Compound  Symmetry  Case  Functional  Remark  Result  measured
ordered Sc₀.₅Al₀.₅N  No. 156  -  LAK  -  formation energy -1.61 eV atom⁻¹  -
Bi2CdO4  I4/mmm  at 4 GPa  PBEsol  -  atomic volume 14.4 Å³ per atom  Bi2CdO4 (I41/amd) at ambient pressure: volume 17.49 Å³/atom (293 K, diffraction)
Mo₄AlC₃  No. 194  -  PET-OMAD-S (machine-learned potential)  -  atomic volume 11.7 Å³ per atom  -
EuPbTe2  R-3m  +0.8% uniaxial strain along [0001]  PBE  -  cell parameter a 4.634 Å; unit-cell parameter c 23.04 Å; ρ 7.144 g/cm³; average nearest-neighbour interatomic distance 3.288 Å; shortest Pb–X distance (X in the first shell) 3.304 Å; longest Pb–neighbour distance in the first coordination sphere 3.304 Å  -
ZrSSe  No. 164  using the SnSSe cell parameters  PBE+D3(BJ)  doubtful: differences from other cells or methods may come from unequal k-meshes, smearings or other settings  bulk modulus B 31 GPa  -
MoPd₂NiGe₂  No. 115  -2.4% (100) biaxial strain  PBEsol  doubtful: the cells may differ in a second way, such as a distortion that only some of them made, so their differences needn't come from the stated change  mean density of states in a window of roughly ±0.2 eV centred on E_F 1.014 states/eV per atom; strain energy 5.458 meV per atom  -
NbWSSe₃  No. 156  -  GFN1-xTB (tight binding)  -  elastic stiffness c33 96.03 GPa; elastic stiffness c44 2.45 GPa  -
LiMg₂  No. 194  -  PW91  -  atomic volume 21.8 Å³ per atom  -
SnMgO₂  -  two-dimensional structure, uniaxial ε = -1.5% along the shortest lattice translation  PW91  -  calculated electronic band gap 2.49 eV  -
Ag₂LiScBr₆  No. 225  at a pressure of 6 GPa  PBE  -  atomic volume 24.3 Å³ per atom  -
Pb₂CuN₂  No. 139  using the Pb₂ZnN₂ cell parameters  PBEsol  -  mean density of states in a window of roughly ±0.2 eV centred on E_F 0.352 states/eV per atom  -
ordered W₀.₅Mo₁.₅N  No. 8  -1.5% (001) biaxial strain  PBE  -  atomic volume 12.0 Å³ per atom  -